Simulation summary

revTPSS predicts that Sn₂SrCaO₆ (space group P4/mmm, tetragonal) (remark: doubtful: it includes the strain energy of another functional's geometry) has a formation energy of -2.2 eV/atom.
PBEsol gives beta-NaS (+3% (112̄0) biaxial strain) a lowest optical phonon at the zone centre (negative if imaginary) of 53.74 cm⁻¹.
CHGNet 0.3.0 (machine-learned potential) gives Ni₃Ca₂O₅ (space group Immm, orthorhombic) a volume of 12 Å³/atom.
MACE-MPA-0 (machine-learned potential) predicts that wurtzite InN (space group P63mc) (-2.4% biaxial strain in the (11-20) plane) has a lowest optical phonon at the zone centre (negative if imaginary) of 88.61 cm⁻¹.
PBEsol gives InAlN2 (space group P3m1) a computed smallest direct gap of 0.567 eV. When Al0.5In0.5N (alloy, wurtzite, P63mc) is measured, the optical gap is 2.56 eV (film, sputtered on sapphire, degenerate n-type 10^20-10^21 cm-3, Burstein-Moss shifted).
PBE predicts that MoSi (space group P2₁3, cubic) (-1.2% (110) biaxial strain) has a density of states within about 0.2 eV of the Fermi level of 0.675 states/eV per atom, an energy relative to the unstrained cell of 5.891 meV/atom and a mean in-plane stress, positive in tension of -5.260 GPa.
PET-OMat-S (machine-learned potential) gives SrLi₄Se₂I₂ (space group P4/mmm, tetragonal) (remark: without LO-TO splitting) a highest zone-center phonon of 384 cm-1.
PBEsol predicts that Ga₃P₂As (space group P3m1, trigonal) has a lattice constant a of 3.896 Å, a lattice constant c of 9.544 Å, a density of 4.580 g/cm³, a mean distance to the nearest neighbour of 2.367 Å, a shortest distance from P to its first shell of neighbours of 2.351 Å and a longest distance from P to its first shell of neighbours of 2.375 Å.
PBE gives NbCrN₂ (space group P6̄m2, hexagonal) a density of states within about 0.2 eV of the Fermi level of 0.641 states/eV per atom, a mean Fermi velocity of 2.365 10⁵ m/s, a spin polarisation near the Fermi level of 40.94 % and a largest spin moment on one atom of 0.552 μB.
LDA predicts that gray selenium (Se) (+1% (0001) biaxial strain) has a volume of 23 Å³/atom. Experimentally, unstrained Se (P3121) has a volume of 27.26 Å³/atom (diffraction).
HSE06 predicts that In₃P₂As (space group I4̄m2, tetragonal) (-1.6% (100) biaxial strain) has a computed band gap of 1.1 eV.
PBE gives rocksalt PbTe (+0.5% [001] uniaxial strain) a volume of 35 Å³/atom. In experiments on unstrained PbTe (Fm-3m), the volume is 33.73 Å³/atom (diffraction).
PET-OMat-S (machine-learned potential) predicts that VWNbSi₆ (space group I4mm, tetragonal) has an elastic constant C44 of 166.9 GPa, a Poisson's ratio (Hill average) of 0.211, a longitudinal speed of sound in a polycrystal of 7.244 km/s, a transverse speed of sound in a polycrystal of 4.384 km/s and an elastic Debye temperature of 601.5 K.
PBE+SOC gives Sn₂GeC (space group Pmm2, orthorhombic) a density of states within about 0.2 eV of the Fermi level of 0.299 states/eV per atom and a mean Fermi velocity of 7.354 10⁵ m/s.
PBEsol gives Mg₂SSe (space group P4/mmm, tetragonal) (-1.5% [110] uniaxial strain) an electron effective mass of 0.31 m_e.
B3LYP predicts that anatase TiO2 (space group I41/amd) (+1.6% biaxial strain in the (100) plane, other dimensions held) has a computed band gap of 3.8 eV. When unstrained TiO2 (anatase, I41/amd) is measured, the band gap is 3.2 eV.
r2SCAN gives Cu (space group Fm-3m) a density of states within about 0.2 eV of the Fermi level of 0.285 states/eV per atom, a mean Fermi velocity of 11.41 10⁵ m/s, a shear modulus (Hill average) of 58.15 GPa, a Young's modulus (Hill average) of 155.9 GPa, a Poisson's ratio (Hill average) of 0.341 and a longitudinal speed of sound in a polycrystal of 5.107 km/s. As measured, it has a shear modulus of 45 GPa (fcc), a Young's modulus of 120 GPa (hard drawn), a Poisson's ratio of 0.34 (polycrystal, 295 K) and a longitudinal speed of sound of 4.76 km/s (polycrystal, 295 K).
PET-OMAD-S (machine-learned potential) gives Sc₂YLaO₆ (space group Cm, monoclinic) (+1.5% [100] uniaxial strain) a volume of 13 Å³/atom.
PBE gives a sheet of SnPtS2Se2 (+2.4% biaxial strain in its plane) an electron affinity of 4.8 eV.
PBEsol gives B₄N₃P (space group Cm, monoclinic) (+0.75% (001) biaxial strain) an electron effective mass of 0.43 m_e.
MACE-MPA-0 (machine-learned potential) gives AlCoMo₂ (space group F4̄3m, cubic) (remark: without LO-TO splitting) a highest zone-center phonon of 300 cm-1.
rVV10 gives Co₂Fe (space group P3̄m1, trigonal) a density of states within about 0.2 eV of the Fermi level of 1.040 states/eV per atom, a mean Fermi velocity of 2.985 10⁵ m/s, a spin polarisation near the Fermi level of -58.57 % and a largest spin moment on one atom of 2.416 μB.
r2SCAN predicts that MnSrO₃ (space group P6₃/mmc, hexagonal) (AFM, alternating (0001) planes) has a largest spin moment on one atom of 2.700 μB. When MnSrO3 (cubic perovskite, Pm-3m) is measured, the ordered moment is 2.6 μB (for Mn).
PBEsol predicts that MgZnO2 (space group I-42d) (+1% biaxial strain in the (100) plane) has a lattice constant c of 9.284 Å, a density of 4.245 g/cm³, a mean distance to the nearest neighbour of 1.974 Å, a shortest distance from Zn to its first shell of neighbours of 1.983 Å, a longest distance from Zn to its first shell of neighbours of 1.984 Å and a strain normal to the (100) plane of -1.575 %.